Compound, Symmetry, System, Theory, Atomic volume [Å^3/atom], expt.
Ba3Hf2SnO9, Cmmm, at a pressure of 10 GPa, PET-OMAD-S (machine-learned potential), 13.4, -
LiAg2Al, P4/mmm, (001)-plane biaxial strain: +1%, MACE-MPA-0 (machine-learned potential), 16.2, unstrained LiAg2Al (Fm-3m): volume = 15.74 Å³/atom (diffraction)